Simulation summary

MgCdHg3Se5 (Imm2); GGA-PBEsol; min. optical phonon freq. at Γ (imag. as negative): 20.63 cm-1
trigonal NiZnInBi (No. 156), under biaxial strain of +0.5% in the (0001) plane; DFT-LDA; volume per atom: 19.4 Å³/atom
tetragonal MgSnO2 (No. 99); PBE+D3(BJ); ρ: 4.252 g/cm^3; mean nearest-neighbor separation: 2.055 angstrom; a: 3.865 angstrom; c lattice constant: 4.576 angstrom; Mg-site bond length averaged over the 4 nearest neighbours: 2.001 angstrom
orthorhombic Si3GeSn2 (No. 44), biaxially strained by +2% in the (001) plane, cell otherwise fixed; DFT-LDA (remark: doubtful); density of electronic states g(E) within roughly 0.2 eV on either side of the Fermi level: 0.042 states/eV per atom
brownmillerite Ba2In2O5, +2% strain along [100], no Poisson relaxation; WC (remark: doubtful); harmonic mean of the directional hole effective masses: 0.746 m₀
Si5Ge3 (P-43m); GFN1-xTB (tight binding); computed energy band gap: 0.25 eV
cuprite Cu2O; GW (G₀W₀@PBEsol); computed lowest direct band-gap energy E_dir: 1.302 eV [observed: band gap 2.16 eV]
rhombohedral NaLiSbNbO6 (No. 146); GGA-PBE; average electron effective mass: 0.60 m₀
orthorhombic Ga3AlN2P2 (No. 35), under biaxial strain of +2.4% in the (001) plane; PW91; computed energy band gap: 0.00 eV
rhombohedral BiAlO3 (No. 161); GGA-PBE; min. optical phonon freq. at Γ (imag. as negative): 77.06 cm-1
tetragonal Al2Pt (No. 140); optB86b-vdW; volume per atom: 16.3 Å³/atom [observed: Al2Pt (Fm-3m): volume 17.20 Å³/atom (diffraction)]
monoclinic HfNb2TiSi8 (No. 8); r²SCAN; density of electronic states g(E) within roughly 0.4 eV on either side of the Fermi level: 0.373 states/eV per atom